Computed values

crystal & space group & theory & result & expt. \\
\hline
Ti4IrPd & P4/mmm & r2SCAN & bulk modulus B0 170 GPa & - \\
ScZr₂P₃ & #62 & r2SCAN & orbital-resolved DOS at EF for Sc 3d (eV⁻¹ per Sc atom) 0.43; orbital-resolved DOS at EF for Zr 4d (eV⁻¹ per Zr atom) 0.65; orbital-resolved DOS at EF for P 3p (eV⁻¹ per P atom) 0.11 & - \\
orthorhombic perovskite terbium orthoferrite & - & r2SCAN+U & bulk modulus B0 196 GPa & bulk modulus 181 GPa (orthorhombic perovskite, powder, synchrotron XRD in diamond anvil cell) \\
SnWO₄ (tin(II) tungstate) & #14 & r2SCAN & modulus of elasticity in shear 29.5 GPa; elastic modulus 75.7 GPa; Poisson's ratio 0.28; density 6.94 g cm⁻³; bulk modulus of elasticity 55.3 GPa; elastic anisotropy index Aᵁ 0.88 & SnWO4 (Pnna): bulk modulus 73.6 GPa (synchrotron powder XRD in a diamond-anvil cell) \\